| formula | space group | case | theory | remark | magnetic moment [μ_B/atom] | observed |
|---|---|---|---|---|---|---|
| Cu2CoSnS4 | Fmm2 | +2% biaxial strain in the (001) plane, other dimensions held | PBEsol | - | 0.00 | - |
| CoIrPtRu | P4mm | - | WC | - | 0.41 | - |
| S$_{3}$SeSnV | P3m1 | - | PBEsol | - | 0.17 | - |
| AlCo$_{7}$Mo$_{3}$Nb$_{2}$ | R3m | - | PW91 | - | 0.11 | - |
| FeMnNi$_{6}$ | Fm$\bar{3}$m | -0.75% (001) biaxial strain | PBEsol | - | 1.21 | - |
| NaFe4Sb12 | Im-3 | +1.5% biaxial strain in the (001) plane | PBE | - | 0.18 | - |
| magnetite (iron(II,III) oxide) | - | - | PBEsol | not the ground state | 1.84 | saturation moment per atom = 0.586 μB (magnetite, 0 K) |
| NbO$_{4}$Ti | I$\bar{4}$m2 | - | TPSS | - | 0.11 | - |
| D03 Fe$_{3}$Ga | - | - | PBEsol | - | 1.53 | - |
| MnZn | Pm$\bar{3}$m | - | HSE06 | - | 1.95 | - |
| Ru$_{3}$Si$_{3}$VZr$_{2}$ | Amm2 | under +5.4% shear between [100] and [010] | RPBE | - | 0.16 | - |
| LuCrO3 | Pnma | at 9 GPa | r2SCAN | not the ground state | 0.60 | - |
| Mn2ZnTe3 | P-3m1 | - | r2SCAN | - | 1.51 | - |
| Fe3Ge | Pm-3m | -1% uniaxial strain along [110] | PBEsol | - | 1.56 | unstrained Fe3Ge (cubic L1_2 (ε1), Pm-3m): saturation moment per atom = 1.65 μB (0 K) |
| S$_{2}$Se$_{2}$SnV | P3m1 | - | optB88-vdW | - | 0.17 | - |
| Co$_{3}$Rh | P2$_{1}$/m | (100) plane strained biaxially by -4.5%, remaining dimensions unchanged | LDA | - | 0.94 | - |
| Al$_{2}$CoCu | P$\bar{6}$m2 | - | PBE | - | 0.11 | - |
| manganese aluminum boride MAB phase | Cmmm | uniaxial strain ∥ [100]: +2.4% | PW91 | - | 0.11 | - |
| Ba$_{2}$NbO$_{6}$Ru | P4/mmm | +2.4% (110) biaxial strain | PBE | - | 0.14 | - |
| rhenium ditelluride | P$\bar{3}$m1 | - | rev-vdW-DF2 | - | 0.34 | - |
| AlB$_{4}$GaMn$_{4}$ | Cmmm | +2% (010) biaxial strain | PBEsol | - | 0.15 | - |
| HfNb$_{2}$O$_{8}$Ti | C222 | - | PBEsol | - | 0.09 | - |
| FeNi | Imma | - | LDA | - | 1.48 | Fe0.5Ni0.5 (alloy, Fm-3m): saturation moment per atom = 1.69 μB (experimental value quoted from Swartzendruber et al.) |
| Fe3Pt2Ni3 | Pmmm | - | r2SCAN | - | 1.52 | - |